Simulation summary

DFT-HSE06 run on HfNi2P2 (P-3m1) (remark: doubtful: the average over energy may be far from the value at the Fermi level itself, and can even change the other way) finished: density of states N(E) averaged over approximately EF ± 0.2 eV = 0.518 states/eV per atom
DFT-PBEsol run on ZnCd3O8 (R-3) finished: enthalpy of formation = -0.61 eV per atom
DFT-r2SCAN run on tetragonal LaIrSiP (P4/nmm, no. 129) finished: mass per unit volume = 8.086 g cm⁻³, mean nearest-neighbor separation = 2.464 Å, a-axis lattice constant = 4.149 Å, length of lattice vector c = 9.310 Å, average distance from the P site to the atoms in its nearest-neighbour shell = 2.234 Å
PET-OMat-S (machine-learned potential) run on tetragonal NaGaO2 (I-42d, no. 122), -2% biaxial strain parallel to (100) finished: mean atomic volume = 13.2 Å^3/atom; vs lab value: unstrained NaGaO2 (Pna21): volume 13.12 Å³/atom (diffraction)